{"compound": "hexagonal WSe2", "space_group": "P-6m2", "system": "under 4 GPa pressure", "experiment": "WSe2 (P-6m2): optical gap = 1.66 eV (film, 1 layer, 300 K, micro-photoluminescence)", "method": "rev-vdW-DF2", "theoretical energy band gap [eV]": 1.1}
{"compound": "tetragonal FeO", "space_group": "I4/mmm", "experiment": "FeO (Fm-3m): ordered moment = 4.03 μB (for Fe, for the composition Fe₀.₉₉O, at 8 K, by neutron diffraction, on a powder)", "method": "r2SCAN+SOC", "remark": "not the ground state", "DOS within ~0.4 eV of EF [states/eV per atom]": 1.091, "highest spin magnetic moment among all atomic sites [μB]": 3.637, "magnitude of the largest atomic orbital magnetic moment [μB]": 0.073}
{"compound": "triclinic C12H10N2Te2", "space_group": "P1", "method": "r2SCAN+D3(BJ)", "longest C–neighbour distance in the first coordination sphere [Å]": 1.498}
{"compound": "IrPtGe2Si2", "space_group": "R-3m", "system": "+2.4% biaxial strain in the (0001) plane", "method": "MACE-MPA-0 (machine-learned potential)", "mean atomic volume [Å³ per atom]": 17}
{"compound": "4H-Ge", "space_group": "P63/mmc", "system": "+1.5% shear strain between [11-20] and [1-100]", "experiment": "unstrained Ge (diamond, Fd-3m): refractive index = 4 (300 K)", "method": "HSE", "photon energy at which the absorption coefficient reaches 10 μm⁻¹ [eV]": 2.026, "k at 589 nm": 0.593, "real refractive index (193 nm)": 1.186, "k at 193 nm": 2.882}
{"compound": "monoclinic MgAgAlSe3", "space_group": "Cm", "system": "Cm configuration, 57% heteroatomic pairs", "method": "BEEF-vdW", "remark": "doubtful: it includes the strain energy of another functional's geometry", "E_rel (reference: Cm ordering, 71% unlike pairs) [meV per atom]": 65.29}
{"compound": "tetragonal Fe5Co4Pt", "space_group": "P4/mmm", "method": "MACE-MPA-0 (machine-learned potential)", "polycrystalline shear modulus in the Voigt-Reuss-Hill approximation [GPa]": 81.46, "VRH-averaged elastic modulus E [GPa]": 215.9, "C11 [GPa]": 278.6, "C12 [GPa]": 142.2, "C13 [GPa]": 190.1, "C33 [GPa]": 254.1}
{"compound": "tetragonal NpGe3", "space_group": "P4/mmm", "method": "BEEF-vdW", "theoretical energy band gap [eV]": 0.0}
{"compound": "rhombohedral ZrRh4Ga3", "space_group": "R-3m", "method": "vdW-DF-cx", "remark": "doubtful: it includes the strain energy of another functional's geometry", "formation energy per atom [eV per atom]": -0.8}
{"compound": "rhombohedral PbNiC2O6", "space_group": "R-3m", "method": "r²SCAN", "mean atomic volume [Å³ per atom]": 11}
{"compound": "tetragonal Pd5Ag2Se", "space_group": "I4mm", "method": "r²SCAN", "C33 [GPa]": 213.2, "C44 [GPa]": 27.88, "Voigt-Reuss-Hill Poisson ratio ν_VRH": 0.405}
{"compound": "tetragonal Zr3P", "space_group": "I-4", "method": "r²SCAN", "mean atomic volume [Å³ per atom]": 20}
{"compound": "tetragonal HfNbZn6", "space_group": "P4/mmm", "method": "HSE12s", "mean atomic volume [Å³ per atom]": 16}
{"compound": "Cu4P6N12O", "space_group": "I-43m", "method": "LDA", "total magnetic moment per atom [μB per atom]": 0.2}
{"compound": "hexagonal VTe2", "space_group": "P-6m2", "system": "using the MoTe2 cell parameters", "method": "PBEsol+DMFT", "theoretical energy band gap [eV]": 0.0}
{"compound": "rhombohedral Ga5N3P2", "space_group": "R3m", "method": "SevenNet-l3i5 (machine-learned potential)", "compression modulus [GPa]": 100}
{"compound": "tetragonal Nb4Ge4BiSb3", "space_group": "I4mm", "method": "PET-OMat-S (machine-learned potential)", "formation energy per atom [eV per atom]": -0.3}
{"compound": "hexagonal ReMoP2", "space_group": "P63/mmc", "method": "GGA-PBEsol", "theoretical energy band gap [eV]": 0.0}
{"compound": "rhombohedral PoSe2", "space_group": "R-3m", "system": "+3% [1-100] uniaxial strain, lateral dimensions fixed", "method": "rev-vdW-DF2", "E_strain [meV per atom]": 5.366, "axial stress under uniaxial loading (tensile positive) [GPa]": 1.987}
{"compound": "rhombohedral Hf2NbMn3", "space_group": "R-3m", "method": "vdW-DF-C09", "total magnetic moment per atom [μB per atom]": 0.5}
{"compound": "tetragonal Mn2CoGe", "space_group": "P4/mmm", "system": "biaxially strained by -1.5% in the (001) plane", "method": "GGA-PBEsol", "μ_orb of the most magnetic element [μB]": 0.019, "E_strain [meV per atom]": 4.903, "average in-plane stress (tensile positive) [GPa]": -4.205}
{"compound": "Al6In2N", "space_group": "Fm-3m", "method": "PET-OMat-S (machine-learned potential)", "formation energy per atom [eV per atom]": 0.1}
{"compound": "rhombohedral Cu6Sn", "space_group": "R-3m", "method": "r²SCAN", "formation energy per atom [eV per atom]": 0.1}
{"compound": "rhombohedral LaCdPS", "space_group": "R-3m", "method": "rev-vdW-DF2", "conduction-band effective mass [m_e]": 0.17}